Simulation summary

Q: What does r2SCAN meta-GGA give for tetragonal TiIr3 [I4/mmm]?
A: The bulk modulus B0 is 314 GPa.

Task: estimate the SevenNet-l3i5 (machine-learned potential) result for Na2CuO2 [I4/mmm].
Answer: bulk modulus B0 43 GPa

Task: estimate the DFT (PBEsol) result for rhombohedral SiTaC2 [R-3m].
Answer: bulk modulus B0 293 GPa

Task: estimate the DFT (PBEsol) result for hcp Os.
Answer: bulk modulus B0 444 GPa
In experiments on it, the bulk modulus is 390 GPa (polycrystal, pressure derivative fixed at 4, hydrostatic-equivalent angle 54.7 deg, radial X-ray diffraction).

Task: estimate the DFT (PBEsol) result for SiGeO4 [I41md].
Answer: bulk modulus B0 257 GPa

Q: What does DFT (PBE) give for zinc-blende BP [F-43m] (at 5 GPa)?
A: The bulk modulus B0 is 180 GPa.
Measurements on BP (F-43m) at ambient pressure find a bulk modulus of 173 GPa.

Task: estimate the PET-OMAD-S (machine-learned potential) result for γ-TiAl [P4/mmm] (at 6 GPa).
Answer: bulk modulus B0 129 GPa
Experiment gives TiAl (γ, P4/mmm) at ambient pressure a bulk modulus of 110 GPa (298 K).

Task: estimate the PET-OMAD-S (machine-learned potential) result for tetragonal Ti4CN3 [P4/mmm].
Answer: bulk modulus B0 270 GPa

Task: estimate the PET-OMAD-S (machine-learned potential) result for zinc-blende BAs.
Answer: bulk modulus B0 134 GPa
As measured, BAs (F-43m) has a bulk modulus of 148 GPa (zinc blende).

Task: estimate the DFT (PBEsol) result for trigonal B2NP [P3m1] (+0.8% uniaxial strain along [1-100]).
Answer: bulk modulus B0 219 GPa

Q: What does DFT (PBE) give for alpha-cristobalite SiO2 [P41212]?
A: The bulk modulus B0 is 17 GPa.
Measurements on SiO2 (P41212) find a bulk modulus of 11.5 GPa (single crystal, X-ray diffraction under pressure).

Task: estimate the PET-OMAD-S (machine-learned potential) result for orthorhombic ZrScNi4Si4 [Cmmm].
Answer: bulk modulus B0 159 GPa

Q: What does PET-OMAD-S (machine-learned potential) give for rhombohedral ordered CdS0.5Te0.5 [R3m]?
A: The bulk modulus B0 is 47 GPa.

Q: What does PET-OMAD-S (machine-learned potential) give for trigonal Sc3RhAu2 [P-3m1]?
A: The bulk modulus B0 is 118 GPa.

Q: What does DFT (PBEsol) give for cubic RuAl [Pm-3m] (on the lattice of NiAl)?
A: The bulk modulus B0 is 359 GPa.
In the lab, unstrained RuAl (Pm-3m) shows a bulk modulus of 208 GPa (polycrystal, experimental column of Table 8).

Task: estimate the PET-OMAD-S (machine-learned potential) result for cubic LuIn3 [Pm-3m].
Answer: bulk modulus B0 63 GPa